Computed values

## Ti8Ir2Ga (C2/m), (001) surface, 11.9 Å film
HISS results
remark: doubtful: it includes the strain energy of another functional's geometry
γ_surf: 2.88 J m⁻²

## SbAlTe₃(010) surface (No. 11), 4.0 Å film
DFT (r2SCAN) results
ionisation energy: 5.65 eV

## Ag2Nb2Se5S (Amm2)
DFT (r2SCAN) results
ρ: 6.636 g/cm^3
mean distance to the closest neighbouring atom: 2.586 Å
unit cell dimension a: 8.191 Å
b: 3.523 Å
lattice parameter c: 14.37 Å

## AgBa₆N (No. 148), neutral N vacancy, 32-atom cell
DFT (PBEsol) results
DOS near EF (about ±0.4 eV): 1.199 states/eV per atom

## arsenic trioxide (As₂O₃) (No. 4), free-standing 2D crystal, 1 layer
HSE06+D3 results
cleavage energy Ecl: 0.18 J m⁻²

## AgLa₂Si₃ (No. 187)
MACE-MPA-0 (machine-learned potential) results
heat of formation: -0.62 eV/atom

## Heusler GaMnCo₂, Ni-for-Co substitution, 1 in 16
DFT (r2SCAN) results
substitutional energy: -0.60 eV

## zinc cyanamide (ZnCN₂) (No. 122)
hybrid DFT (HSE06) results
unit cell dimension a: 8.950 Å
lattice parameter c: 5.367 Å
expt.: a = 8.805, c = 5.433 Å (293 K, diffraction)

## Al₂GaN₂P (No. 156), neutral N vacancy (next to 1 Al and 3 Ga), 24-atom cell, from the pure elements
hybrid DFT (HSE06) results
remark: doubtful: it includes the strain energy of another functional's geometry
formation energy: 3.16 eV

## YbCsS₂ (No. 194), Br-for-S substitution, 1 in 16
DFT (PBEsol) results
DOS near EF (about ±0.4 eV): 3.374 states/eV per atom

## HgCd₆S₅Se₂ (No. 160), neutral S vacancy (site 2 of 5), 42-atom cell
hybrid DFT (HSE06) results
average outward breathing displacement of the defect's nearest neighbours: -0.241 Å
max. displacement of host atoms: 0.603 Å

## Y₈SiSe₃S₄ (No. 166), neutral Y self-interstitial, 32-atom cell
DFT (r2SCAN) results
max. displacement of host atoms: 0.712 Å